First-principles data

Within rev-vdW-DF2, a BRu(100) slab in I41md, tetragonal (8.5-Å-thick slab) is found to have a calculated Eg of 0.00 eV. AuS2Tl in P4/mbm, tetragonal was studied in DFT-HSE06, where its calculated Eg equals 0.77 eV. Within DFT-HSE06, ZrO2 in Pbcn is found to have a calculated Eg of 5.98 eV. When ZrO2 (phase not stated) is measured, the band gap is 5.8 eV (gate oxide). an In4PdY5(110) slab in P4/mmm, tetragonal (9.9-Å-thick slab) was studied in DFT-HSE06, where its calculated Eg equals 0.00 eV. Within HISS, YScZnIn in P42/mmc is found to have a calculated Eg of 0.00 eV. luzonite-type Al0.25Ga0.75As was studied in GW (G0W0 from PBE), where its calculated Eg equals 1.59 eV. As measured, Al0.25Ga0.75As (alloy, F-43m) has a band gap of 1.81 eV (film, 300 K, direct, reflectivity). Ni2Sn in P63/mmc, hexagonal was studied in DFT-HSE06, where its calculated Eg equals 0.00 eV. a CaGaRhY(010) slab in Amm2, orthorhombic (4.0-Å-thick slab) was studied in HSE12s, where its calculated Eg equals 0.00 eV. Within GAM, a 2D sheet of GaTe in R-3m, rhombohedral (2 monolayers) is found to have a calculated Eg of 1.01 eV. When GaTe (C2/m) is measured, the band gap is 1.67 eV (nanostructure, 4 layers, room-temperature photoluminescence peak). Within DFT-HSE06, a thin (111)-oriented layer of BPd6Zn2 (~9 Å thick, indexed on the ordered crystal's axes, outermost Pd replaced by Rh) is found to have a calculated Eg of 0.00 eV. Within DFT-r2SCAN, AsCo4Ga2Nb4Sb in I-4, tetragonal is found to have a calculated Eg of 0.93 eV. Within DFT-HSE06, the (110) surface of Ti2TaGe in P4/mmm (4.7 Å film) is found to have a calculated Eg of 0.00 eV.